Task: estimate the GFN1-xTB (tight binding) result for Nb2SSe3 [P3m1] (remark: without LO-TO splitting).
Answer: highest phonon wavenumber at q = 0 (without LO–TO splitting) 318 cm-1

Q: What does DFT-LDA give for ZnSiN2 [R3m] (remark: without LO-TO splitting)?
A: The highest phonon wavenumber at q = 0 (without LO–TO splitting) is 1023 cm-1.

Q: What does PET-OMat-S (machine-learned potential) give for a free-standing 2D crystal of KBiCl4 (remark: without LO-TO splitting)?
A: The highest phonon wavenumber at q = 0 (without LO–TO splitting) is 238 cm-1.

Q: What does r2SCAN meta-GGA give for a sheet of GaSe (+1.5% uniaxial strain along a shortest lattice vector, other dimensions held) (remark: without LO-TO splitting)?
A: The highest phonon wavenumber at q = 0 (without LO–TO splitting) is 306 cm-1.

Q: What does MACE-MPA-0 (machine-learned potential) give for Ga2NP [P-4m2] (remark: without LO-TO splitting)?
A: The highest phonon wavenumber at q = 0 (without LO–TO splitting) is 356 cm-1.

In the lab, unstrained InP (zinc blende (B3), F-43m) shows a highest zone-centre phonon of 306.9 cm⁻¹ (confocal micro-Raman).
Q: What does Vashishta (force field) give for ZB InP (+1% equibiaxial strain in (001), other strain components zero) (remark: without LO-TO splitting)?
A: The highest phonon wavenumber at q = 0 (without LO–TO splitting) is 305 cm-1.

Task: estimate the MACE-MPA-0 (machine-learned potential) result for In2Sc3N5 [C2/m] (remark: without LO-TO splitting).
Answer: highest phonon wavenumber at q = 0 (without LO–TO splitting) 504 cm-1

Task: estimate the PET-OMat-S+D3(BJ) (machine-learned potential) result for GeSiN2 [P3m1] (remark: without LO-TO splitting).
Answer: highest phonon wavenumber at q = 0 (without LO–TO splitting) 888 cm-1

Measurements on unstrained CdTe (F-43m) find a highest zone-centre phonon of 141 cm⁻¹ (Raman scattering).
Q: What does DFT (PBEsol) give for zincblende CdTe [F-43m] (+3% biaxial strain parallel to (111)) (remark: without LO-TO splitting)?
A: The highest phonon wavenumber at q = 0 (without LO–TO splitting) is 137 cm-1.

Q: What does PET-OMat-S (machine-learned potential) give for Sc3Ta3Cd2 [P-4m2] (remark: without LO-TO splitting)?
A: The highest phonon wavenumber at q = 0 (without LO–TO splitting) is 220 cm-1.

Task: estimate the MACE-MPA-0 (machine-learned potential) result for MgZn3O4 [P3m1] (remark: without LO-TO splitting).
Answer: highest phonon wavenumber at q = 0 (without LO–TO splitting) 544 cm-1

Q: What does DFT (PBEsol) give for K2NaCl3 [P-3m1] (remark: without LO-TO splitting)?
A: The highest phonon wavenumber at q = 0 (without LO–TO splitting) is 202 cm-1.